Simulation summary

[r2SCAN] TiAlKO4 (space group #34): formation energy = -3.05 eV per atom
[r2SCAN] Cs2Nb3ReO12 (space group Cm), no spin: formation energy = -2.58 eV per atom
[r²SCAN+D4] RhTe6Cl3 (space group #167): formation energy = -0.48 eV per atom
[r²SCAN+rVV10] Sn2LaLi (space group #63): formation energy = -0.74 eV per atom
[r2SCAN] GaLi (space group #123): formation energy = -0.27 eV per atom; vs measured: GaLi (Fd-3m): formation enthalpy = -69 kJ/mol (by direct reaction calorimetry)
[r2SCAN] Sn2Ti3C2 (space group #164): formation energy = -0.70 eV per atom
[r2SCAN] Ti2NH3 (space group #164): formation energy = -0.75 eV per atom
[r2SCAN] Ga2Cu2Te3S (space group #5): formation energy = -0.41 eV per atom